Computed values

Crystal; Space group; Theory; Remark; V/N [A^3/atom]; experiment
Hf2TiGe2; P4/mbm; GGA-PBEsol; -; 17.5; -
SnGeSi8; Cm; GGA-PBEsol; -; 21.5; -
Y2N; I41/amd; GGA-PBEsol; -; 20.0; -
Ca2Pd3Sb; P63/mmc; GGA-PBEsol; -; 19.5; -
CsBH4; F-43m; GGA-PBEsol; -; 15.6; -
Rb2AgNbSe4; Fddd; GGA-PBEsol; -; 31.2; volume 32.20 Å³/atom (diffraction)
MnFeCo3Pd3; C2/m; MACE-MPA-0 (machine-learned potential); -; 13.3; -
Hf3Zr3GaBi2; P-62m; r2SCAN meta-GGA; -; 22.3; -
SrSbO2Cl; Cmcm; DFT-LDA; -; 17.9; -
Fe2Pd8Sb; C2/m; PET-OMat-S (machine-learned potential); -; 15.4; -
Sr4MnRe3Si4; I-42m; HSE06 hybrid DFT; not the ground state; 24.4; -
ZrRh6Al; P4/mmm; GGA-PBEsol; -; 14.3; -
uranium tetraaluminide (UAl4); Imma; SevenNet-l3i5 (machine-learned potential); not the ground state; 18.7; -
Cs3SbTe3; R3m; HSE06 hybrid DFT; -; 49.3; -
Y2Ni4GaGe3; P-4m2; r2SCAN meta-GGA; -; 15.8; -
Mg2HgSe3; Cc; HSE06 hybrid DFT; -; 27.3; -
PtNi2Cu3; Pm; r2SCAN meta-GGA; -; 11.9; -
Li3Nb2VCo3Al3; Cc; r2SCAN meta-GGA; -; 12.9; -
La2Co5IrRh4; C2/m; GGA-PBEsol; -; 15.4; -
MoPt6Ni5; Immm; EAM (force field); -; 13.1; -
V3Mn2Al2; R-3m; GGA-PBEsol; -; 12.5; -
TaTe2Se2; Pma2; MACE-MPA-0 (machine-learned potential); -; 26.5; -
NbWO4; I41md; GGA-PBEsol; -; 11.3; -
V5Cr; P63/mmc; SevenNet-0 (machine-learned potential); -; 13.4; -
RuPd7Pt; Imm2; GGA-PBEsol; doubtful: the cells may be in different spin or electronic states, so their differences needn't come from the stated change; 14.5; -
Ba5SrLa2In8; I4/mmm; GGA-PBEsol; -; 34.1; -
Mg3BePo4; P-43m; HSE06 hybrid DFT; -; 33.5; -
La6Co2Ni; P-31m; PET-OMat-S (machine-learned potential); -; 31.4; -
ZrPdAg; P63/mmc; EAM (force field); -; 18.7; -
CoAu3Cu2Sn6; C2/m; r2SCAN+rVV10; -; 20.0; -
Mo3IrPt2; P2/m; GGA-PBEsol; -; 14.7; -
Co4PdPt4Ni4; I4/m; PET-OMat-S (machine-learned potential); -; 12.8; -